According to a study of an altermagnet's splitting in HSE06 (with r²SCAN's k-mesh correction), Cl1 F3 Mo1 Na1 in Cc has a mean altermagnetic spin-splitting energy calculated with the HSE06 hybrid functional of 0.015 eV.
According to HSE06, F4 Na1 Tm1 in Cmcm (remark: 4f levels left out) has a calculated E$_g$ (direct) of 9.40 eV.
According to PBE, Ga5 Pd13 in C2/m has a density of 10.57 g/cc, a ΔE vs. competing phases of 1 meV per atom, a cohesive energy (E$_{coh}$) of 3.95 eV atom⁻¹ and a density of states at the Fermi level of 0.29 per eV per atom.
At the r2SCAN level, Ca3 Ge8 K2 in R$\bar{3}$m shows a density of 3.04 g/cc, a ΔE vs. competing phases of 92 meV per atom and a cohesive energy (E$_{coh}$) of 3.38 eV atom⁻¹.
At the r2SCAN level, Cu1 Ga1 Ni2 in Fm$\bar{3}$m shows a volume per atom of 11.3 Å3/atom.
At the r2SCAN level, Ag1 In2 Li1 Te4 in I$\bar{4}$ shows a volume per atom of 33.7 Å3/atom.
According to r2SCAN, K5 Mo7 O31 V4 in Amm2 has a formation energy from the elements of -2.25 eV atom⁻¹.
At the r²SCAN+rVV10 level, F1 O10 Sb2 Ta3 in R3 shows a density of 6.70 g/cc and a cohesive energy (E$_{coh}$) of 6.28 eV atom⁻¹.
At the r²SCAN+rVV10 level, Pt2 Rb1 S3 in R$\bar{3}$m shows a calculated band gap of 1.40 eV.
According to PBE, Rb2AuSn in I-42m has a total magnetic moment per atom of 0.00 μB/atom.
At the PBE level, Ba7Au5P6 in P3m1 (no spin) shows a formation energy from the elements of -0.90 eV atom⁻¹.
At the r2SCAN level, Na2Ba(O2)2 in C2/m shows a density of 3.99 g/cc, a ΔE vs. competing phases of 25 meV per atom and a cohesive energy (E$_{coh}$) of 3.78 eV atom⁻¹.
According to r²SCAN+U, Mn4 Mo3 O13 in P$\bar{4}$3m has a calculated band gap of 3.06 eV.
According to r2SCAN, Ga1 Mg1 Pt1 in F$\bar{4}$3m has a density of 8.65 g/cc, a ΔE vs. competing phases of 92 meV per atom, a cohesive energy (E$_{coh}$) of 4.10 eV atom⁻¹ and a density of states at the Fermi level of 0.42 per eV per atom.
According to r2SCAN, Cr2TeO6 in P42/mnm has a formation energy from the elements of -1.89 eV atom⁻¹.
At the r2SCAN level, Cd1 Eu1 Sn1 in P6$_3$mc shows a K$_0$ of 46 GPa.
According to r²SCAN+U, Ni5Te2O12 in R-3 has a max. atomic moment of 1.70 Bohr magnetons, a magnetic polarization J of 0.00 T and a lowest energy among non-FM spin configurations, referenced to FM of -8 meV per magnetic atom.
At the r²SCAN+rVV10 level, yellow-phase rubidium tin triiodide in Pnma shows a density of 4.52 g/cc, a ΔE vs. competing phases of 15 meV per atom and a cohesive energy (E$_{coh}$) of 2.74 eV atom⁻¹.
According to r²SCAN+D4, Au1 Bi1 F8 in P$\bar{1}$ has a total magnetic moment per atom of 0.00 μB/atom.
According to r2SCAN, C1 Fe3 Ti3 in Fd$\bar{3}$m has a calculated band gap of 0.00 eV.
According to r²SCAN+rVV10, N2 Sr1 Zn2 in P$\bar{3}$m1 has a calculated band gap of 0.96 eV. Experiment gives it a band gap of 1.6 eV (powder).
At the HSE06 level, Ga1 I6 Rh1 in Fdd2 shows a calculated E$_g$ (direct) of 2.20 eV.
At the r²SCAN+rVV10 level, barium hydride nitride in R$\bar{3}$m shows a density of 5.11 g/cc, a ΔE vs. competing phases of 19 meV per atom and a cohesive energy (E$_{coh}$) of 3.61 eV atom⁻¹.
According to r2SCAN, Br9 Rb3 Ru2 in R3m has a formation energy from the elements of -1.12 eV atom⁻¹.